{"compound": "cubic spinel zinc indate", "method": "DFT (r2SCAN)", "longitudinal wave speed cL in a polycrystal [km/s]": 6.018, "transverse sound velocity vt of the polycrystalline aggregate [km/s]": 3.099, "Debye temperature from elastic wave velocities [K]": 442.9}
{"compound": "B1 lead telluride", "method": "PET-OMat-S (machine-learned potential)", "longitudinal wave speed cL in a polycrystal [km/s]": 2.788, "transverse sound velocity vt of the polycrystalline aggregate [km/s]": 1.502, "Debye temperature from elastic wave velocities [K]": 151.9, "measured": "longitudinal speed of sound 2807 m/s, transverse speed of sound 1610 m/s, or 1.61 km/s (300 K, ultrasonic pulse-echo), Debye temperature 127 K (NaCl type, 298 K, diffraction, X-ray Debye-Waller factors)"}
{"compound": "face-centered cubic platinum", "method": "SevenNet-l3i5 (machine-learned potential)", "longitudinal wave speed cL in a polycrystal [km/s]": 3.963, "transverse sound velocity vt of the polycrystalline aggregate [km/s]": 1.660, "Debye temperature from elastic wave velocities [K]": 223.1, "measured": "longitudinal speed of sound 3.96 km/s (polycrystal, 293 K), transverse speed of sound 1730 m/s (293 K), Debye temperature 230 K (moderate-temperature value)"}
{"compound": "α-Sn", "space_group": "Fd-3m", "method": "PET-OMat-S (machine-learned potential)", "longitudinal wave speed cL in a polycrystal [km/s]": 3.271, "transverse sound velocity vt of the polycrystalline aggregate [km/s]": 1.812, "Debye temperature from elastic wave velocities [K]": 180.6, "measured": "Debye temperature 210 K (gray, calorimetric, low-temperature limit); Sn (I41/amd): transverse speed of sound 1.67 km/s (298 K); Sn (phase not stated): longitudinal speed of sound 3.32 km/s (plate (bulk) velocity)"}
{"compound": "cubic ordered Y2Mg0.5Zn0.5Se4", "space_group": "No. 216", "method": "DFT (PBE)", "longitudinal wave speed cL in a polycrystal [km/s]": 4.208, "transverse sound velocity vt of the polycrystalline aggregate [km/s]": 2.134, "Debye temperature from elastic wave velocities [K]": 235.0}
{"compound": "zinc-blende gallium nitride", "method": "GFN1-xTB (tight binding)", "longitudinal wave speed cL in a polycrystal [km/s]": 5.620, "transverse sound velocity vt of the polycrystalline aggregate [km/s]": 3.179, "Debye temperature from elastic wave velocities [K]": 448.8, "measured": "GaN (P63mc): transverse speed of sound 4.44 km/s (from the single-crystal elastic constants), Debye temperature 600 K (298 K); GaN (wurtzite, P63mc): longitudinal speed of sound 8 km/s"}
{"compound": "tetragonal InGaTe5", "space_group": "No. 82", "method": "DFT (PBEsol)", "longitudinal wave speed cL in a polycrystal [km/s]": 2.662, "transverse sound velocity vt of the polycrystalline aggregate [km/s]": 1.664, "Debye temperature from elastic wave velocities [K]": 172.5}
{"compound": "rhombohedral Cu3NbSe3S", "space_group": "No. 160", "method": "DFT (PBE)", "longitudinal wave speed cL in a polycrystal [km/s]": 3.639, "transverse sound velocity vt of the polycrystalline aggregate [km/s]": 2.150, "Debye temperature from elastic wave velocities [K]": 250.0}
{"compound": "tetragonal V2MnCo", "space_group": "No. 123", "method": "DFT (PBEsol)", "longitudinal wave speed cL in a polycrystal [km/s]": 6.803, "transverse sound velocity vt of the polycrystalline aggregate [km/s]": 3.447, "Debye temperature from elastic wave velocities [K]": 508.0}
{"compound": "rock-salt SrSe", "space_group": "Fm-3m", "method": "DFT (PBE)", "longitudinal wave speed cL in a polycrystal [km/s]": 4.189, "transverse sound velocity vt of the polycrystalline aggregate [km/s]": 2.476, "Debye temperature from elastic wave velocities [K]": 259.2}
{"compound": "tetragonal ordered GaSb0.25As0.5P0.25", "space_group": "No. 111", "method": "PET-OMat-S (machine-learned potential)", "longitudinal wave speed cL in a polycrystal [km/s]": 4.673, "transverse sound velocity vt of the polycrystalline aggregate [km/s]": 2.761, "Debye temperature from elastic wave velocities [K]": 313.4}
{"compound": "cubic inverse perovskite Ca3GeO", "method": "MACE-MPA-0 (machine-learned potential)", "longitudinal wave speed cL in a polycrystal [km/s]": 6.222, "transverse sound velocity vt of the polycrystalline aggregate [km/s]": 3.818, "Debye temperature from elastic wave velocities [K]": 448.7}
{"compound": "zinc-blende gallium phosphide", "method": "DFT (PBEsol)", "remark": "doubtful", "longitudinal wave speed cL in a polycrystal [km/s]": 6.027, "transverse sound velocity vt of the polycrystalline aggregate [km/s]": 3.571, "Debye temperature from elastic wave velocities [K]": 433.3, "measured": "longitudinal speed of sound 6.33 km/s, transverse speed of sound 3.75 km/s, Debye temperature 446 K (300 K)"}
{"compound": "Sr4TeSe3", "space_group": "Pm-3m", "method": "DFT (PBEsol)", "longitudinal wave speed cL in a polycrystal [km/s]": 4.070, "transverse sound velocity vt of the polycrystalline aggregate [km/s]": 2.386, "Debye temperature from elastic wave velocities [K]": 249.2}
{"compound": "silicon-I", "method": "GFN1-xTB (tight binding)", "longitudinal wave speed cL in a polycrystal [km/s]": 8.309, "transverse sound velocity vt of the polycrystalline aggregate [km/s]": 4.698, "Debye temperature from elastic wave velocities [K]": 555.4, "measured": "longitudinal speed of sound 8.43 km/s (approximate), transverse speed of sound 5.3 km/s (cubic), Debye temperature 625 K (diamond type)"}
{"compound": "cubic Ba2NbRuO6", "space_group": "No. 225", "method": "DFT (r2SCAN)", "longitudinal wave speed cL in a polycrystal [km/s]": 6.328, "transverse sound velocity vt of the polycrystalline aggregate [km/s]": 3.289, "Debye temperature from elastic wave velocities [K]": 462.6}